Calculated properties

Crystal; Space group; System; Method; Remark; Maximum local spin moment [μB]; experiment
FeCsS2; Immm, No. 71; ε_[010] = +1%, uniaxial; DFT (PBEsol); -; 3.093; -
Mn4LaMg3O12; Im-3, No. 204; -; r2SCAN meta-GGA; -; 3.150; -
gaspéite (nickelous carbonate); -; -0.5% isotropic strain within the (0001) plane; WC; -; 1.541; NiCO3 (R-3c): ordered moment = 1.9 μB (for Ni, at 4.5 K, by neutron diffraction, on a powder)
GdHgPb; P63/mmc; -; DFT (PBE); -; 6.804; -
FeRb6Ge2O8; P-1, No. 2; -; r2SCAN meta-GGA; -; 3.630; -
VCoKF6; C2/c, No. 15; -; PBE+U; -; 2.790; -
FeV11B8; P2/m, No. 10; -; DFT (PBE); -; 1.480; -
CuCrO2 (copper(I) chromite); R-3m, No. 166; -; DFT (PBE); not the ground state; 2.844; ordered moment = 2.8 μB (single crystal, for Cr, 5 K, neutron diffraction)
MnBaSb2; I4/mmm, No. 139; -; r2SCAN meta-GGA; -; 4.131; ordered moment = 3.95 μB (for Mn, at 4 K, by neutron diffraction, on a single crystal)
WVO5; Pmn21, No. 31; -; DFT (PBEsol); doubtful; 0.476; -
cubic double perovskite strontium nickel molybdate; -; -; DFT (PBE); -; 1.599; Sr2NiMoO6 (I4/m): ordered moment = 1.88 μB (for Ni, at 20 K, by neutron diffraction, on a powder)
Be4CrAl; P-3m1; -; DFT (PBE); -; 0.220; -
Eu6Mg5C; R-3c, No. 167; -; PBE+U; -; 6.780; -
VK2Ge3O9; P63/m, No. 176; -; r2SCAN meta-GGA; -; 0.980; -
Ni3SO6; R3; +1.5% biaxial strain in the (0001) plane, other dimensions held; LDA+U; not the ground state; 1.708; -
InAg5Cr4; P4/mmm, No. 123; -; DFT (PBE); -; 3.680; -
Ni4B6O15; R3, No. 146; -; PBE+U; -; 1.630; -
NaV4Cr3O12; P1; -; r2SCAN meta-GGA; -; 3.480; -
Ca2Co5C4; Fmmm; -; DFT (PBE); -; 0.410; -
AlVNa2O4; C2/m, No. 12; antiferromagnetic order between adjacent (010) planes; HSE03; -; 1.556; -
FeCuK3O4; Cmcm, No. 63; -; PBE+U; -; 2.990; -
CoMn4Li7O12; C2, No. 5; -1% isotropic strain within the (001) plane; PBE0; not the ground state; 3.684; -
Ir4Eu2BaGe16; I4/mmm, No. 139; -; PBE+U; -; 6.720; -
beta-titanous chloride; -; -; DFT (PBE); -; 0.164; -